Calculated properties

| Compound | Space group | Theory | Average volume per atom [Å³/atom] | measured |
|---|---|---|---|---|
| rock-salt mercuric selenide | Fm-3m | DFT-r2SCAN | 23.8 | HgSe (F-43m): volume 28.07 Å³/atom (diffraction) |